Simulation summary

Crystal; Space group; System; Theory; Remark; Result; expt.
D022 Ni3V; I4/mmm, #139; -; r2SCAN; -; average volume per atom 10.9 A^3/atom; volume 11.14 Å³/atom (diffraction)
Cu2P2Se7; C2/m, #12; -; LDA; doubtful: it includes the strain energy of another functional's geometry; enthalpy of formation 0.11 eV per atom; -
carbon; -; atomically thin sheet, +1.5% equibiaxial in-plane strain; LDA; doubtful; work function Φ 4.61 eV; -
CsNbF6; R-3; -; optB88-vdW; -; calculated band gap 5.38 eV; -
AlGaIn4S6; -; atomically thin sheet, cell parameters taken from In4AlGaSe6; PBEsol; -; "average nearest-neighbor distance 2.441 angstrom; thickness between the outermost atoms 5.004 angstrom; mean distance d_avg of the 3 nearest atoms from the S site 2.496 angstrom"; -
W3Co3Ge2Si; P-62m; -; LDA; -; "DOS within ~0.2 eV of EF 1.350 states/eV per atom; spin polarization near the Fermi level -3.85 %; maximum local spin moment 0.073 μB"; -
GeMgO5Ti; Amm2, #38; -; PET-OMat-S (machine-learned potential); -; average volume per atom 11.4 A^3/atom; -
HfScSi; P6_3/mmc, #194; -; MACE-MPA-0 (machine-learned potential); -; lowest zone-centre optic mode frequency (negative when imaginary) 105.5 cm⁻¹; -
Na5LiS6; Amm2; -1.5% biaxial strain in the (001) plane; LDA; -; effective mass of electrons 0.34 mₑ; -
Mo3ReS4Se4; P3m1, #156; -1% (0001) biaxial strain; LDA; -; DOS within ~0.4 eV of EF 0.245 states/eV per atom; -
GeSn2Te3; P-3m1, #164; -; LAK; doubtful: the gap is so narrow that the bands may be crossed or inverted; calculated band gap 0.07 eV; -
GeSi7TaW3; Cm, #8; -; r2SCAN+SOC; doubtful: the average over energy may be far from the value at the Fermi level itself, and can even change the other way; DOS within ~0.4 eV of EF 0.197 states/eV per atom; -
MgCoAu; Amm2; -; r2SCAN; -; net magnetization 0.61 Bohr magnetons per atom; -
Fe8Hf3Ta; P3m1, #156; -; PBEsol; -; "DOS within ~0.4 eV of EF 1.021 states/eV per atom; spin polarization near the Fermi level -8.60 %; maximum local spin moment 1.719 μB"; Fe8Hf3Ta (P63/mmc): ordered moment 1.02 μB (for Fe, 2 K, neutron powder diffraction)
MoN2Zr; P-3m1, #164; +3% (11-20) biaxial strain; LDA; -; average volume per atom 11.1 A^3/atom; -
BiLi2NbO6; R3, #146; -; PBEsol; doubtful: the gap is so narrow that the bands may be crossed or inverted; calculated direct band gap 0.086 eV; -
Cd7S6Se; R3m, #160; -1.5% (0001) biaxial strain; PET-OMAD-S (machine-learned potential); -; average volume per atom 24.8 A^3/atom; -
MoS3SeW; P3m1, #156; shear strain of +6.75% between the [1-100] and [11-20] directions; GW (G₀W₀@LDA); doubtful; calculated band gap 1.22 eV; -
Zn4WO7; F-43m; -; PET-MAD-S 1.6 (machine-learned potential); -; bulk elastic modulus 154 GPa; -
GeSi7; R3, #146; -; PBEsol; -; DOS within ~0.2 eV of EF 0.128 states/eV per atom; -
Ba2AlTaO6; P4/mmm; -; vdW-DF-C09; -; hole effective mass (harmonic mean over directions) 1.354 mₑ; -
Pt5TlSi; P4/mmm; +2.25% biaxial strain in the (001) plane, other dimensions held; SevenNet-0 (machine-learned potential); -; "strain energy per atom 19.25 meV per atom; average in-plane normal stress (+ tensile, − compressive) 7.714 GPa"; -
Ga3As3H2; -; sheet, on the lattice of Ga3P3H2; HSE06@PBE; -; calculated band gap 1.87 eV; -
zinc-blende ZnS; F-43m; -; HSE06@PBE; -; calculated band gap 3.41 eV; band gap 3.54 eV (β, 300 K)
WMoS2Se2; P-6m2; -1.2% biaxial strain in the (0001) plane; GW (G₀W₀@PBE); -; calculated band gap 1.41 eV; WMoS2Se2 (alloy, P63/mmc): optical gap 1.74 eV (nanostructure, UV-Vis absorbance)
AlC2W3; P6_3/mmc, #194; -; PBEsol; -; DOS within ~0.4 eV of EF 0.660 states/eV per atom; -
Pb2Si; Imm2, #44; uniaxial [100] strain of -1.5%; r2SCAN; -; "cell parameter a 4.434 angstrom; cell parameter along the b axis 13.70 angstrom; c 6.601 angstrom; volumetric mass density 7.331 g/cm^3; average nearest-neighbor distance 2.741 angstrom; shortest bond length from Pb to its first coordination sphere 2.688 angstrom"; -
S2SeZn3; Imm2, #44; -; HSEsol; -; calculated direct band gap 2.864 eV; -
AlGaP2; P-4m2, #115; cell parameters taken from GaAlAs2; PBE; doubtful; static dielectric constant κ 13.6; -
sodium yttrium fluoride; R-3m, #166; -; LDA; doubtful; hole effective mass (harmonic mean over directions) 2.094 mₑ; -
NaPt4Sb2; R-3m, #166; -; r2SCAN; -; average volume per atom 20.0 A^3/atom; -
GaIn3N6Sc2; P4mm, #99; uniaxial [001] strain of +1.2%; PET-OMAD-S (machine-learned potential); -; average volume per atom 11.7 A^3/atom; -